Calculated properties

We ran DFT-r2SCAN on zinc blende NSc and found that its average volume per atom is 14.5 Å3/atom. In experiments on NSc (Fm-3m), the volume is 10.94 Å³/atom (diffraction).